Calculated properties

r²SCAN predicts that YSeO3F in P21/m has a lattice constant a of 4.387 Å, a lattice constant b of 7.012 Å, a lattice constant c of 6.562 Å, a density of 3.884 g/cm³, a mean distance to the nearest neighbour of 1.858 Å and a β of the conventional cell of 95.71 °.

GGA-PBEsol predicts that Lu2CrO6 in I-42m has a bulk modulus of 143 GPa.

SOGGA11-X gives hawleyite (CdS) (uniaxially strained by +1% along [110]) a calculated band gap of 3.8 eV. In experiments on unstrained CdS (sphalerite, F-43m), the band gap is 2.42 eV (298 K).

evGW0@r²SCAN gives RbIO3 in R3m (constrained to the CsIO3 lattice) a calculated smallest direct gap of 5.808 eV. In experiments on unstrained RbIO3 (R3m), the optical gap is 4.0 eV (at an unstated temperature).